Compound  Space group  System  Theory  Remark  Volume [A^3/atom]  expt.
hafnium oxide (HfO2)  P42/nmc, #137  uniaxially strained by +1.2% along [001]  DFT-PBEsol  -  11.0  unstrained HfO2 (P21/c): volume 11.53 Å³/atom (diffraction)
indium gallium antimonide In2GaSb3  Imm2, #44  -  DFT-PBE  -  34.6  -
ordered Sn0.375Si0.125Ge0.5  R3, #146  -  DFT-PBEsol  -  23.2  -
Zn3InGaO6  R3m  -  PET-MAD-S 1.6 (machine-learned potential)  -  11.7  -
BiGaO3  R-3c  -  SevenNet-l3i5 (machine-learned potential)  -  12.0  -
ordered Si2.5Ge0.5C2  Imm2, #44  biaxially strained by -0.75% in the (001) plane  DFT-r2SCAN  -  11.8  -
Mo3C2Si  P63/mmc, #194  -  SevenNet-l3i5 (machine-learned potential)  -  12.1  -
GeSe2  I-42d  -  DFT-PBEsol  doubtful: it relaxed to a cell whose proportions differ from the given one's by over 8%  27.5  -
Er8CoGa3 intermetallic  P63mc, #186  -  DFT-PBE  -  24.4  -
In6AsSb5  Cm, #8  -  PET-MAD-S 1.6 (machine-learned potential)  -  33.8  -
Ge3SiO8  C2/m  +1.5% uniaxial strain along [100]  PET-OMat-S+D3(BJ) (machine-learned potential)  -  9.2  -
copper zinc tin oxide Cu2ZnSnO4  P-3m1, #164  -  DFT-PBEsol  -  13.1  -
LaAu3SiAl  P2/m, #10  -  DFT-PBEsol  -  19.0  -
titanium dioxide-II  -  uniaxially strained by -0.5% along [001]  Buckingham (force field)  -  10.0  unstrained TiO2 (P42/mnm): volume 10.39 Å³/atom (300 K, diffraction)
Lu2CoGa8 intermetallic  P4/mmm, #123  -  DFT-r2SCAN  -  17.0  -
Al4TeSeS2  P3m1, #156  biaxially strained by +1.5% in the (0001) plane  PBE+D3  -  25.4  -